LDA gives ordered PbHf0.5Zr0.5O3 (#123) a lattice parameter a of 4.095 angstrom, a lattice parameter c of 8.193 angstrom, a ρ_calc of 9.426 g/cm^3 and an average nearest-neighbor distance ⟨dNN⟩ of 2.212 angstrom.
GGA-PBEsol gives ordered Cd0.8Hg0.2Te (#160) (-1.6% biaxial strain in the (0001) plane) a lattice parameter a of 4.525 angstrom, a lattice parameter c of 56.96 angstrom, a ρ_calc of 6.355 g/cm^3, an average nearest-neighbor distance ⟨dNN⟩ of 2.794 angstrom, a shortest Cd nearest-neighbour distance of 2.792 angstrom and a longest center-to-vertex distance in the Cd coordination polyhedron of 2.807 angstrom.
GGA-PBE predicts that ordered Sc0.75Al0.25N (#166) has a calculated minimum direct band gap of 1.509 eV.
MACE-MPA-0 (machine-learned potential) predicts that BaZrNi8Sn2 (#65) (-1.5% uniaxial strain along [100]) has an average volume per atom of 15.7 Å^3/atom.
rev-vdW-DF2 predicts that PbSiAs2 (#160) has an E_form of 0.13 eV atom⁻¹.
PET-OMat-S (machine-learned potential) gives Nd2Au2GaBi (#187) an E_form of -0.68 eV atom⁻¹.
GGA-PBE gives GeSi2C3 (#44) an E_form of 0.49 eV atom⁻¹.
MACE-MPA-0 (machine-learned potential) predicts that ordered Cd0.5Zn0.5Se (#156) has an average volume per atom of 26.9 Å^3/atom.
r2SCAN+rVV10 predicts that SnRuN2 (#160) (remark: doubtful: it includes the strain energy of another functional's geometry) has an E_form of 0.34 eV atom⁻¹.
LDA predicts that CaPb2 (#194) has an electronic DOS in a window of about ±0.4 eV centered on the Fermi energy of 0.456 states/eV per atom and a highest Gamma-point phonon wavenumber of the calculated cell of 197.8 cm-1.
PET-OMat-S (machine-learned potential) gives Co6Mn (#164) an E_form of 0.02 eV atom⁻¹.
PET-OMat-S (machine-learned potential) predicts that LiPd4CuAl2 (#166) has a c11 of 205.7 GPa, a c12 of 114.6 GPa, a c13 of 84.66 GPa, a c33 of 236.1 GPa and a c44 of 20.33 GPa.
GGA-PBEsol gives Na2MgZnAs2 (P-4m2) (-1% biaxial strain in the (001) plane) (remark: without LO-TO splitting) a highest optical phonon frequency at Γ of 310 cm-1.
LDA gives Sn3Pb3C4Ge2 (#156) an electronic DOS in a window of about ±0.4 eV centered on the Fermi energy of 0.234 states/eV per atom.
GGA-PBE predicts that spinel LiTi2O4 (#227) (+4.5% biaxial strain in the (001) plane) has a ρ_calc of 3.528 g/cm^3, an average nearest-neighbor distance ⟨dNN⟩ of 2.004 angstrom, a shortest O nearest-neighbour distance of 1.993 angstrom, a longest center-to-vertex distance in the O coordination polyhedron of 2.074 angstrom and a strain perpendicular to the (001) plane of -4.388 %.
SevenNet-0 (machine-learned potential) predicts that LiBeAs (#129) (+0.75% biaxial strain in the (110) plane) has a softest optical mode frequency at q = 0 (negative if unstable) of 72.62 cm-1.
GGA-PBE predicts that ordered In0.5GaAl0.5Se3 (#146) has an average volume per atom of 23.2 Å^3/atom.
SevenNet-l3i5 (machine-learned potential) gives SrPbTa2O6 (#225) a Voigt–Reuss–Hill shear modulus of 66.82 GPa, an isotropic Young's modulus in the Voigt–Reuss–Hill (VRH) scheme of 178.5 GPa, a highest Gamma-point phonon wavenumber of the calculated cell of 715.5 cm-1, a Hill-averaged Poisson ratio of 0.336, a polycrystalline P-wave velocity of 5.426 km/s and an isotropic aggregate VS of 2.696 km/s.
GGA-PBEsol predicts that CoRuAl2 (P4/mmm) has an average volume per atom of 12.3 Å^3/atom.
PET-OMAD-S+D3(BJ) (machine-learned potential) predicts that RbMg2AsSe (#119) (-0.5% biaxial strain in the (001) plane) has an E_strain of 0.379 meV/atom and a mean in-plane normal stress in the tension-positive convention of -0.399 GPa.
r²SCAN predicts that BaCu2S2 (I4/mmm) has a Voigt–Reuss–Hill shear modulus of 31.99 GPa, an isotropic Young's modulus in the Voigt–Reuss–Hill (VRH) scheme of 83.67 GPa, a c11 of 140.0 GPa, a c12 of 26.78 GPa and a c13 of 49.49 GPa.
PBE+D3 predicts that CaLa2Cu2O6 (I4/mmm) has an electronic DOS in a window of about ±0.4 eV centered on the Fermi energy of 0.157 states/eV per atom.
AM05 predicts that NbPdGe (P4/nmm) has an E_form of -0.31 eV atom⁻¹.
PET-OMAD-S (machine-learned potential) gives MoAlN2 (P3m1) a c44 of 18.34 GPa, a Hill-averaged Poisson ratio of 0.414, a polycrystalline P-wave velocity of 7.163 km/s, an isotropic aggregate VS of 2.750 km/s and a Debye temperature from elastic wave velocities of 417.2 K.
GGA-PBEsol gives an isolated sheet of TaWS4 (on the lattice of TaWSe4) an electron work function of 5.99 eV.
GGA-PBEsol gives MnP-type NiSi (#62) an average volume per atom of 11.8 Å^3/atom. Experiment gives NiSi (Pnma) a volume of 12.10 Å³/atom (diffraction).
GGA-PBEsol predicts that NbCo6Ge4Si2 (#187) has an electronic DOS in a window of about ±0.4 eV centered on the Fermi energy of 0.739 states/eV per atom.
EAM (force field) gives WPt (#123) (-4.5% uniaxial strain along [110]) an average volume per atom of 16.7 Å^3/atom.
r²SCAN predicts that Hg2Cd4Se5Te (#156) (on the lattice of Hg2Zn4Se5Te) has an average nearest-neighbor distance ⟨dNN⟩ of 2.547 angstrom and an average distance from the Cd site to its 4 nearest neighbors of 2.546 angstrom.
PBEsol+D3(BJ) gives CsNC (#38) an E_form of -0.28 eV atom⁻¹. In the lab, CsNC (Pm-3m) shows a formation enthalpy of -27 kcal/mol (298 K).
GGA-PBE predicts that ordered Ti0.5Zr0.5N (#187) has an electronic DOS in a window of about ±0.2 eV centered on the Fermi energy of 0.289 states/eV per atom.
r²SCAN predicts that ordered Sn0.5Ge0.4Si0.1 (#8) (+1% uniaxial strain along [010]) has an average volume per atom of 28.4 Å^3/atom.